First-principles data

[HSE06] hexagonal MgO (magnesium oxide) [P63/mmc, no. 194]: volume = 9.4 Å³ per atom; vs expt.: MgO (Fm-3m): volume = 9.31 Å³/atom (296 K, diffraction)
[r²SCAN] tetragonal W2Ge [P4/nmm, no. 129]: volume = 15.4 Å³ per atom
[r²SCAN] monoclinic HfZrO4 (HZO) [C2/m, no. 12]: volume = 14.2 Å³ per atom
[PBEsol] monoclinic Sc5NSe5 [C2/m, no. 12]: volume = 19.6 Å³ per atom